Calculated properties

allabogdanite (Fe2P) [Pnma, No. 62] (transition: Curie) was studied in DFT (r2SCAN), where its energy cost of spin disorder equals 109 meV per spin, its fraction of the local moment magnitude retained in the spin-disordered state equals 108 % and its pressure change ΔP induced by magnetic disorder equals 2.3 GPa.
Within hybrid DFT (HSE06), CuAlGeS4 [Imma, No. 74] is found to have a computed minimum vertical gap between the valence and conduction bands of 1.06 eV.
Ba2ZnWO6 [Fm-3m] was studied in DFT (PBE), where its theoretical density equals 7.47 g cm⁻³, its decomposition energy (negative if stable) equals 6 meV/atom and its crystal binding energy relative to isolated atoms equals 5.64 eV/atom.
Within r2SCAN+U, CsVCl3 [P63/mmc] is found to have an E_AFM − EFM at the same geometry of -120.3 meV per magnetic atom, a Δ(E_↑↓ − E_↑↑) per 1% increase in cell volume of 2.82 meV per magnetic atom, a relative volume excess of the ferromagnetic state over the antiparallel spin state of 1.79 %, a ferromagnetic moment size normalised to that in the antiparallel configuration of 1.02, a magnitude of the shift in the ferromagnetic stabilization energy relative to antiparallel order for a 1% larger cell volume of 2.82 meV per magnetic atom and a magnitude of the critical volume strain for the energy crossover of the two magnetic orderings of 37.5 %.
perovskite-type YRh3B(111) was studied in DFT (r2SCAN), where its surface energy σ equals 2.21 J/m².
Within DFT (r2SCAN), RbAu [Pm-3m, No. 221] is found to have a heat of formation of -0.30 eV/atom.
Ac2O2Se [P21/m, No. 11] was studied in DFT (PBE), where its cell volume per atom equals 24.6 Å³ per atom.
SiF [R-3m, No. 166] was studied in r2SCAN+rVV10, where its shear modulus equals 22 GPa and its modulus of elasticity equals 51.2 GPa.
BaSrI4 [P21/c] was studied in HSEsol, where its computed minimum vertical gap between the valence and conduction bands equals 4.72 eV, its theoretical density equals 4.72 g cm⁻³ and its decomposition energy (negative if stable) equals 16 meV/atom.
Within r2SCAN+rVV10, Na2Sr(OH)2S·6H2O [Pm] is found to have a heat of formation of -1.25 eV/atom.
VIr2Zn [Fm-3m, No. 225] was studied in DFT (PBE), where its cell volume per atom equals 13.9 Å³ per atom.
Within r2SCAN+U, Mn2Mo3O11 [C2, No. 5] is found to have a cell volume per atom of 19.4 Å³ per atom.
Within DFT (r2SCAN), CuRh2Se4 [Fd-3m, No. 227] is found to have a Se p contribution to the DOS at the Fermi level of 63 %.
Within DFT (r2SCAN), NaPtAs [P63/mcm, No. 193] is found to have a heat of formation of -0.55 eV/atom.
Within DFT (r2SCAN), Sc3PtAu2In3 [P-62m, No. 189] (no spin) is found to have a theoretical density of 9.85 g cm⁻³, a crystal binding energy relative to isolated atoms of 4.38 eV/atom and a density of states at the Fermi energy of 0.38 per eV per atom.
Na2PtH2 [I4/mmm, No. 139] was studied in DFT (r2SCAN), where its cell volume per atom equals 14.2 Å³ per atom.
Within DFT (r2SCAN), Cs4SrSn3Se9 [R3, No. 146] is found to have a cell volume per atom of 36.3 Å³ per atom. In the lab, Cs4SrSn3Se9 (R3) shows a volume of 34.71 Å³/atom (293 K, diffraction).
NaAl(CO3)(OH)2 [Imma, No. 74] was studied in DFT (r2SCAN), where its electronic contribution to the dielectric constant from r2SCAN equals 2.37.
PuNi [Fd-3m, No. 227] was studied in DFT (r2SCAN), where its largest site-resolved magnetic moment equals 4.00 μ_B, its μ_0M_s equals 0.00 T, its unsigned degree of spin polarisation at EF equals 0.0 % and its FM stabilisation energy against the most favourable competing order equals -306 meV per magnetic atom.
Within hybrid DFT (HSE06), cubic perovskite RbPbF3 is found to have a computed energy band gap of 3.94 eV.
Within DFT (r2SCAN), B31 NiSi is found to have a heat of formation of -0.47 eV/atom. Experiment gives NiSi (Pnma) a formation enthalpy of -20.6 kcal/mol (298 K).
Within r2SCAN+rVV10, BaS2 [C2/c, No. 15] is found to have a computed minimum vertical gap between the valence and conduction bands of 1.95 eV.
Within r2SCAN+U, LiMn2OF3 [I4mm] is found to have a largest site-resolved magnetic moment of 4.23 μ_B, a μ_0M_s of 0.00 T and a FM stabilisation energy against the most favourable competing order of -49.6 meV per magnetic atom.
Within r2SCAN+rVV10, Sb2S3 [C2, No. 5] is found to have a magnetic moment per atom of 0.00 μB/atom.